Simulation summary

Calculations on Pb substituting for Bi in La5Cu2Bi (space group I4/mcm) (1 in 4) with r2SCAN yield a lattice parameter along the a axis of 8.404 Å, a lattice constant c of 13.58 Å, an avg. dopant–NN distance (10 neighbors) of 3.484 Å and a relative change in volume per atom of -0.087 %. Calculations on a (101) surface slab of Ta2La3N6 (ca. 12 Å thick) with r2SCAN yield an average DOS within approximately ±0.2 eV of the Fermi level of 0.153 states/eV per atom. With PBEsol, we obtain for S substituting for As (next to 1 Al and 3 Ga) in Ga2Al2AsSb3 (space group Pm) (1 in 4) (remark: doubtful) a substitution energy of 0.05 eV. Calculations on the (100) surface of ordered In0.8Ga0.2As (space group I-4) (d_slab = 19.0 Å) with r²SCAN+SOC (remark: doubtful: it includes the strain energy of another functional's geometry) yield a surface energy σ of 0.90 J/m². With LDA, we obtain for SnGa2CdO6 (space group C2/c) (remark: doubtful) a directionally averaged hole effective mass (harmonic mean) of 2.758 m_e. Calculations on the (10-10) surface of InGeO3 (space group P-31m) (4.6 Å film) with LDA yield an ionization potential of 5.68 eV. With r2SCAN, we obtain for the (110) surface of Ta3Nb4Mn (space group P4/mmm) (4.5 Å film) (remark: doubtful: the cells may be in different spin or electronic states, so their differences needn't come from the stated change) a surface energy σ of 2.24 J/m². With r2SCAN, we obtain for a (0001) surface slab of Co2Fe2Ge (roughly 12 angstroms thick, using the ordered phase's crystallographic axes, outermost iron atoms replaced by manganese) a total magnetic moment per atom of 1.72 μ_B/atom. Calculations on Zr2SiGeO8 (space group I-4m2) with SCAN+rVV10 yield an E_mix (ref. ZrSiO4 and ZrGeO4, both I41/amd) of 6.865 meV/atom. Calculations on Ge substituting for Al (site 1 of 2) in AlH3 (space group Cmcm) (1 in 18) with PBEsol yield a calculated largest energy gap near the Fermi level of 2.013 eV and a calculated HOMO-LUMO gap of 0.000 eV. Experiment gives undoped AlH3 (R-3c) an optical gap of 3.72 eV (powder, UV-vis diffuse reflectance absorption edge). Calculations on a neutral K-site vacancy (VK) (18-fold site) in Cu3K3As2 (space group R-3m) (32-atom supercell) with HSE06 yield a calculated largest energy gap near the Fermi level of 1.626 eV and a calculated HOMO-LUMO gap of 0.000 eV. With PBEsol, we obtain for neutral C on the B site (CB) in Pt2CaB2C (space group I4/mmm) (30-atom supercell) an average DOS within approximately ±0.4 eV of the Fermi level of 0.193 states/eV per atom.